| Crystal | Symmetry | System | Functional | Remark | Calculated energy band gap [eV] | experiment |
|---|---|---|---|---|---|---|
| MnNiSe3 | R-3 | - | optB88-vdW | not the ground state | 0.00 | - |
| Ba2SiTe4 | P21/m | - | HSE06 hybrid DFT | - | 1.88 | - |
| Sn2PtSe6 | P-31m | sheet, 1 layer | HSE06 hybrid DFT | - | 2.14 | - |
| Hf5Rh4Zn | P4/mmm | (110) surface, 9.3 Å film | DFT (PBEsol) | - | 0.00 | - |
| HfTi2Al2 | - | (100)-oriented film, with a thickness of about 7 Å, orientation given in the ordered crystal's own axes | HSE12s | - | 0.00 | - |
| Hf3ZrCo4Ni4In4 | P-43m | - | DFT-LDA | - | 0.00 | - |
| La6NbO12(11-20) surface | R-3 | 10.2 Å thick layer | r2SCAN+D3(BJ)-ATM | - | 0.00 | - |
| Hf6VAs2(10-10) surface | P-62m | 19.1 Å thick layer | HSE06 hybrid DFT | - | 0.00 | - |
| MoWS2Se2 | P2/m | - | B3PW91 | - | 1.95 | MoWS2Se2 (alloy, P63/mmc): optical gap = 1.74 eV (nanostructure, UV-Vis absorbance) |
| MgCu2Se2(11-20) surface | R-3m | 3.9 Å thick layer | HSEsol | - | 2.35 | - |
| Ge2Bi2S5 | P-3m1 | - | HSE06 hybrid DFT | - | 0.97 | - |
| Sc2PdAu | P4/mmm | (110) surface, 4.7 Å film | HISS | - | 0.00 | - |
| La2Sb | P4/nmm | - | r2SCAN meta-GGA | - | 0.00 | La2Sb (I4/mmm): band gap = 0 eV (a metal, no gap) |
| Al2Ga3N3As2 | C2 | - | vdW-DF-cx | - | 1.04 | - |
| ScRuCo2C | P4/mmm | - | OFR2 | - | 0.00 | - |
| RuFeP4 | P2/m | - | PBEsol+DMFT | - | 0.00 | - |
| GaAlAsSb | R3m | (11-20) surface, 10.4 Å film | HSE03 | - | 1.01 | - |
| Sr2Ag2Ga(100) surface | C2/c | 5.0 Å thick layer | HISS | - | 0.00 | - |
| Rb2PdF6(111) surface | Fm-3m | 14.8 Å thick layer | BEEF-vdW | - | 2.47 | - |
| V2WFe(110) surface | Fm-3m | 8.3 Å thick layer | DFT (PBEsol) | - | 0.00 | - |
| Pd5In2Ge | Pbam | - | HSE06 hybrid DFT | - | 0.00 | - |
| CaZn3Ga | I4mm | - | WC | - | 0.00 | - |
| Sc2Pt2Ga | - | (100)-oriented film, with a thickness of about 8 Å, orientation given in the ordered crystal's own axes | HSE12s+SOC | - | 0.00 | - |
| Rb2ZrBr6 | Fm-3m | (111) surface, 18.4 Å film | HSE06 hybrid DFT | - | 3.98 | - |